{"compound": "HfPd4Al3", "space_group": "R-3m", "method": "PBEsol+SOC", "D(E) averaged from about 0.2 eV below to about 0.2 eV above EF [states/eV per atom]": 0.475}
{"compound": "Tl2LiMnH6", "space_group": "P-3m1", "system": "6 GPa", "method": "LDA", "mean atomic volume [Å3/atom]": 9.1}
{"compound": "Pu", "space_group": "Fm-3m", "method": "vdW-DF-cx", "remark": "not the ground state", "D(E) averaged from about 0.2 eV below to about 0.2 eV above EF [states/eV per atom]": 4.455, "average Fermi velocity [10⁵ m/s]": 2.151, "DOS spin polarization near EF [%]": 69.73, "largest on-site spin moment [μ_B]": 4.228}
{"compound": "CH4N2S", "space_group": "P21/c", "method": "HSE06+D3", "lattice parameter b [angstrom]": 7.043, "lattice parameter c [angstrom]": 13.21, "theoretical density [g/cm3]": 1.328, "average nearest-neighbour interatomic distance [angstrom]": 1.141, "angle β between the conventional lattice vectors a and c [deg]": 96.77, "observed": "a = 4.237, b = 7.145, c = 13.009 Å (300 K, synchrotron X-ray powder diffraction, on the paper's own axes), density = 1300 kg/m³ (293 K)"}
{"compound": "PtSeO4", "space_group": "Cmcm", "system": "at 2.5 GPa", "method": "LDA", "mean atomic volume [Å3/atom]": 11.0}
{"compound": "CoCu4Ag4", "space_group": "I4/mmm", "method": "PBEsol", "remark": "not the ground state", "bulk elastic modulus [GPa]": 141}
{"compound": "C16H12O2Se9", "space_group": "P-1", "system": "in the C16H12O2S9 lattice", "method": "DD-PBE0", "calculated Eg [eV]": 2.11}
{"compound": "alpha-cristobalite GeO2", "method": "MACE-MPA-0+D3(BJ) (machine-learned potential)", "mean atomic volume [Å3/atom]": 14.9, "observed": "GeO2 (P42/mnm): volume = 9.26 Å³/atom (diffraction)"}
{"compound": "SnAu2Cl8", "space_group": "P-1", "method": "rev-vdW-DF2", "calculated Eg [eV]": 0.39}
{"compound": "KGaC2O6", "space_group": "R-3", "method": "r2SCAN", "median optical transition energy [eV]": 12.75}
{"compound": "Mn6GaGe", "space_group": "P4/mmm", "method": "HSEsol", "D(E) averaged from about 0.2 eV below to about 0.2 eV above EF [states/eV per atom]": 0.358, "DOS spin polarization near EF [%]": 20.47, "largest on-site spin moment [μ_B]": 4.436}
{"compound": "SnSiO4", "space_group": "P312", "system": "+3% biaxial strain in the (0001) plane, other dimensions held", "method": "PBEsol0", "calculated Eg [eV]": 4.46}
{"compound": "CaCrO2", "space_group": "P4/mmm", "system": "in the CaCuO2 lattice", "method": "r2SCAN-L", "net magnetic moment μ [Bohr magnetons per atom]": 0.72}
{"compound": "AgCuPS4", "space_group": "I-4", "system": "(001) in-plane biaxial strain of +1.5%", "method": "MACE-MPA-0 (machine-learned potential)", "ΔE vs. the undeformed cell [meV/atom]": 0.441, "⟨σ∥⟩ (tension positive) [GPa]": 0.191}
{"compound": "TaMo2N3", "space_group": "R32", "method": "HSE06", "D(E) averaged from about 0.2 eV below to about 0.2 eV above EF [states/eV per atom]": 0.417, "modulus of rigidity (Hill average) [GPa]": 210.2, "Young's modulus (Voigt–Reuss–Hill average) [GPa]": 533.2, "second-order elastic constant C11 [GPa]": 659.2, "second-order elastic constant C12 [GPa]": 189.3, "second-order elastic constant C13 [GPa]": 245.7}
{"compound": "Li2Ta2SeTe3", "space_group": "P3m1", "method": "r2SCAN", "mean atomic volume [Å3/atom]": 21.5}
{"compound": "ZrSi5N8", "space_group": "F-43m", "method": "SevenNet-0+D3(BJ) (machine-learned potential)", "lowest q = 0 optical phonon frequency ν_opt (minus sign if imaginary) [cm-1]": 204.1}
{"compound": "RuAg2O2F4", "space_group": "C2/m", "system": "(010) in-plane biaxial strain of -3%", "method": "TPSSh", "calculated direct band gap [eV]": 1.755}
{"compound": "LuCuO2", "space_group": "R-3m", "method": "SevenNet-l3i5 (machine-learned potential)", "modulus of rigidity (Hill average) [GPa]": 32.92, "Young's modulus (Voigt–Reuss–Hill average) [GPa]": 90.26, "second-order elastic constant C11 [GPa]": 165.0, "second-order elastic constant C12 [GPa]": 60.11, "second-order elastic constant C13 [GPa]": 86.14, "second-order elastic constant C33 [GPa]": 315.2}
{"compound": "C10H10Cl6IN2P", "space_group": "C2/m", "method": "HSE06+D3(BJ)", "remark": "without LO-TO splitting", "highest Γ-point phonon frequency [cm-1]": 3241}
{"compound": "NaCaTlGe", "space_group": "F-43m", "method": "PBEsol", "modulus of rigidity (Hill average) [GPa]": 22.91, "Young's modulus (Voigt–Reuss–Hill average) [GPa]": 56.75, "second-order elastic constant C11 [GPa]": 65.36, "second-order elastic constant C12 [GPa]": 21.60, "second-order elastic constant C44 [GPa]": 23.62, "Poisson's ratio (Voigt–Reuss–Hill average)": 0.239}
{"compound": "Co5Ni3", "space_group": "I-4m2", "method": "MACE-MPA-0 (machine-learned potential)", "E_form [eV per atom]": 0.00}
{"compound": "Y2ZrIr3", "space_group": "P4/mmm", "method": "PET-MAD-S 1.6 (machine-learned potential)", "modulus of rigidity (Hill average) [GPa]": 37.81, "Young's modulus (Voigt–Reuss–Hill average) [GPa]": 104.2, "second-order elastic constant C11 [GPa]": 167.2, "second-order elastic constant C12 [GPa]": 128.3, "second-order elastic constant C13 [GPa]": 120.7, "second-order elastic constant C33 [GPa]": 204.0}
{"compound": "alpha-WCl6", "system": "3 GPa", "method": "HLE17", "calculated Eg [eV]": 1.66}